Calculated properties

Q: What does DFT (r2SCAN) give for a dilute Cu impurity in Hf1 N4 Ti3 in Pm-3m?
A: The solution enthalpy ΔH_sol of copper is 1.91 eV, the Cu solution enthalpy at saturation is 1.91 eV, the change in crystal volume on incorporating a single copper impurity is 0.8 Å^3 and the ΔH_sol(saturation) − ΔH_sol(elemental reference) is 0.00 eV.

Task: estimate the DFT (r2SCAN) result for C12 Hf19 Te5 in P-62m.
Answer: ρ 12.13 g cm⁻³, signed distance to the hull of all other phases (positive above) 70 meV/atom, cohesive energy per atom 7.13 eV per atom and total DOS at the Fermi energy 0.20 per eV per atom

Q: What does r²SCAN+rVV10 give for a (110) slab of B3 Br1 Na4 O12 Si3 in P-43n (remark: a learned potential puts a cut that couldn't be used 0.54 J/m² lower)?
A: The semilocal IP is 7.91 eV and the depth of the conduction band minimum below the vacuum level in semilocal DFT is 2.06 eV.

Q: What does DFT (PBEsol) give for C12 F9 Hf8 Zr8 in P-3m1?
A: The V/N is 12.7 Å³ per atom.

Task: estimate the r²SCAN+rVV10 result for Ba1 O2 Y2 in I4/mmm.
Answer: shear elastic modulus 19 GPa and Young's modulus E 48 GPa

Q: What does hybrid DFT (HSE06) give for a neutral oxygen vacancy defect in Cd1 Hg1 O7 Ta2 in Imma?
A: The change in net magnetic moment per vacancy is 0.00 μB.

Task: estimate the DFT (r2SCAN) result for a (110) slab of Al2 Co1 Cu1 in Cmme (spin-unpolarized).
Answer: work function φ 4.73 eV

Task: estimate the a learned potential, on a structure that the potential relaxed and DFT didn't result for Al2 O3 in P6322.
Answer: V_MLIP (MLIP-relaxed geometry, not DFT-relaxed) 8.55 Å³ per atom, MLIP formation energy (MLIP-relaxed structure, no DFT relaxation) -3.241 eV per atom and MLP-predicted formation energy with respect to competing phases for a structure relaxed by the MLP only, without DFT 253 meV/atom
When Al2 O3 (R-3c) is measured, the volume is 8.53 Å³/atom (diffraction). When Al2 O3 (corundum, R-3c) is measured, the formation enthalpy is -1675.7 kJ/mol (single crystal, 298.15 K, combustion calorimetry).

Q: What does DFT (r2SCAN) give for helium at an interstitial site in Lu1 Nb3 O6 in P6322?
A: The Δμ_tot of the cell upon incorporation of a single He atom is 0.00 μB.

Q: What does DFT (r2SCAN) give for a (010) slab of N12 Ni11 Y1 Zr36 in Pmm2 (spin-unpolarized)?
A: The surface energy per unit area is 1.96 J m-2.

Q: What does r²SCAN+rVV10 give for BaLaAgTe3 in Cmcm?
A: The V/N is 34.1 Å³ per atom.

Q: What does r²SCAN+rVV10 give for N4 P2 Sn1 in Cmm2?
A: The bulk elastic modulus is 83 GPa.

Task: estimate the DFT (r2SCAN) result for a (110) slab of P2 Si1 Zn1 in Pna21 (remark: may be polar).
Answer: surface energy per unit area 0.93 J m-2

Q: What does r²SCAN+rVV10 give for the (331) surface of Si4CS6 in F-43m (remark: may be polar)?
A: The surface energy per unit area is 0.73 J m-2.

Q: What does r²SCAN+U give for CuBe3AlO5 in R-3m?
A: The shear elastic modulus is 120 GPa and the Young's modulus E is 303 GPa.

Q: What does DFT (r2SCAN) give for N4 Sc1 Ti4 in P2/c?
A: The net spin moment is 0.00 μB per atom.